Computed values

- 1T-niobium diselenide, +1.5% uniaxial strain along [1-100]: HSE06+D3(BJ) (remark: without LO-TO splitting) highest Γ-point phonon frequency 333 1/cm
- cesium potassium zinc oxide (CsKZnO₂) in I4mm: r²SCAN+D3(BJ) static dielectric constant 10
- CdNiC₂O₆ in R3̄, +2% biaxial strain in the (0001) plane: sX-LDA computed VBM–CBM gap 5.2 eV
- TiNiAl₂ intermetallic in P4/mmm: r2SCAN mean atomic volume 14 Å3/atom
- Rb2K2AuICl2 in P2/m: rev-vdW-DF2 (remark: doubtful) electron band mass 0.60 m_0
- Zn₄SeS₂Te in I4̄, -1% biaxial strain in the (100) plane: HISS computed VBM–CBM gap 3.0 eV
- lutetium silver oxide (Lu₃AgO₆) in P1̄: HSE06 mean atomic volume 13 Å3/atom
- Ag₂NiGeS₄ in I4̄: r2SCAN mean atomic volume 21 Å3/atom
- tetragonal barium tungstate, at 1.5 GPa: HSE06 computed E_g (direct) 6.388 eV
- lithium aluminum iridium oxide (Li₂AlIrO₄) in P2/m, +2% biaxial strain in the (100) plane: PBEsol (remark: without LO-TO splitting) highest Γ-point phonon frequency 589 1/cm
- magnesium zinc mercury oxide (Mg₃ZnHg₂O₆) in Pm: PBEsol computed VBM–CBM gap 1.3 eV
- PtAl6 in C2/m: LDA computed VBM–CBM gap 0.0 eV
- Mg₃In₂ intermetallic in P3̄m1: HSE06 computed VBM–CBM gap 0.0 eV
- tantalum molybdenum boride (Ta₂MoB₄) in Immm: r2SCAN computed VBM–CBM gap 0.0 eV
- Ge₄F₄IBr₃ in Cm: r²SCAN+rVV10 theoretical density 4.473 g/cc, average distance from each atom to its closest neighbor 2.128 angstrom, lattice parameter a 8.510 angstrom, unit cell dimension b 7.830 angstrom, cell length c 9.195 angstrom, lattice angle β of the conventional cell 117.3 °
- Hg₄MgSeTe₄ in R3m: PET-OMAD-S (machine-learned potential) (remark: without LO-TO splitting) highest Γ-point phonon frequency 251 1/cm
- bismuth(III) selenide in P2₁/m, -1.5% biaxial strain in the (100) plane: r²SCAN+SOC mean atomic volume 32 Å3/atom; vs experiment: unstrained Bi2Se3 (R-3m): volume 28.38 Å³/atom (diffraction)
- Pd5Al3 in Cmmm: r2SCAN theoretical density 8.876 g/cc, average distance from each atom to its closest neighbor 2.593 angstrom, lattice parameter a 7.212 angstrom, unit cell dimension b 8.052 angstrom, cell length c 3.950 angstrom, average distance from the Pd site to its first coordination shell 2.753 angstrom; vs experiment: Pd5Al3 (Pbam): density 9.073 g/cm³ (X-ray)
- InAl₂P₂N in I4̄m2: PBEsol transverse elastic wave velocity in the polycrystal 3.385 km s⁻¹, Debye characteristic temperature from elastic data 432.7 K
- CdInGaSe₂Te₂ in C2, +2.4% uniaxial strain along [001]: DSH computed E_g (direct) 2.042 eV
- TiMoGe2Si2 in Amm2: HSE03 computed VBM–CBM gap 0.0 eV
- TaRu5 in P4/mmm: r2SCAN out-of-plane (c-axis) ρλ product 13.05 10⁻¹⁶ Ω m²
- FeRh₂In intermetallic in R3̄m, +2% biaxial strain in the (0001) plane: mBEEF (remark: not the ground state) magnetization M 0.0 μB per atom
- Ga₆P₃As₂Sb in P4̄m2: TM mean atomic volume 22 Å3/atom
- WC-type niobium nitride, -2% uniaxial strain along [11-20]: r2SCAN average strain perpendicular to the loading direction 0.430 %
- gamma′-Ni₃Ga: PBEsol mean atomic volume 11 Å3/atom
- body-centered cubic barium: HSEsol computed VBM–CBM gap 0.0 eV; vs experiment: band gap 0 eV (bcc, a metal, no gap)
- VIr intermetallic in P2₁/m, on the lattice of NbIr: r2SCAN DOS near E_F (about ±0.2 eV) 0.900 states/eV per atom, mean carrier speed at the Fermi energy 3.117 10⁵ m/s, ħω_p (directional average) 4.065 eV, direction-averaged ρλ 10.92 10⁻¹⁶ Ω m²
- aluminum niobate in F4̄3m: PBEsol modulus of rigidity (Hill average) 20.67 GPa, Hill-averaged Young's modulus 57.86 GPa, elastic constant C11 113.9 GPa, elastic constant C12 87.37 GPa, elastic constant C44 27.83 GPa
- Al7As2Sb5 in R3m, -2% uniaxial strain along [11-20]: HSE06 lattice parameter a 4.266 angstrom, cell length c 73.44 angstrom, theoretical density 4.134 g/cc, average distance from each atom to its closest neighbor 2.567 angstrom, shortest bond length from As to its first coordination sphere 2.469 angstrom, maximum first-shell As–neighbour separation r_max 2.570 angstrom
- Sn4GeSe5 in I4: r2SCAN electron band mass 0.19 m_0
- nickel tin antimonide (Ni₂SnSb) in P6̄m2, +2.4% biaxial strain in the (0001) plane, other dimensions held: AM05 DOS near E_F (about ±0.2 eV) 0.519 states/eV per atom, mean carrier speed at the Fermi energy 6.350 10⁵ m/s, E(ε) − E(0) 16.84 meV atom⁻¹, average in-plane normal stress (+ tensile, − compressive) 6.358 GPa